Computed values

intermetallic CaIrSn (P4/nmm), (001) biaxial strain, ε = +3% by r²SCAN => density of states within about 0.2 eV of the Fermi level 0.551 states/eV per atom, energy relative to the unstrained cell 20.81 meV/atom, mean in-plane stress, positive in tension 4.480 GPa
Ca<sub>3</sub>SiO (Imma), (001) biaxial strain, ε = +2% by GGA-PBEsol => volume 20.9 Å³ per atom; vs lab value: unstrained Ca3SiO (Pnma): volume = 20.98 Å³/atom (diffraction)
hafnium indium nitride Hf<sub>2</sub>InN (P6<sub>3</sub>/mmc) by r2SCAN+SOC => density of states within about 0.2 eV of the Fermi level 0.341 states/eV per atom
intermetallic Ru<sub>2</sub>CoCu (R-3m) by AM05 (remark: doubtful: it includes the strain energy of another functional's geometry) => formation energy 0.25 eV per atom
La3GaO (Pm-3m) by LDA+U => density of states within about 0.4 eV of the Fermi level 0.677 states/eV per atom
strontium mercury oxide Sr<sub>2</sub>HgO<sub>3</sub> (I4/mmm) by SevenNet-l3i5+D3(BJ) (machine-learned potential) => lowest optical phonon at the zone centre (negative if imaginary) 71.96 cm⁻¹
magnesium zinc selenide MgZn<sub>4</sub>Se<sub>5</sub> (R3m) by r²SCAN => hole mass (harmonic mean over directions) 0.347 m_e
intermetallic ZrNbV<sub>4</sub> (F-43m), lattice parameters set to TaNbV<sub>4</sub> values by rev-vdW-DF2 => density of states within about 0.2 eV of the Fermi level 1.536 states/eV per atom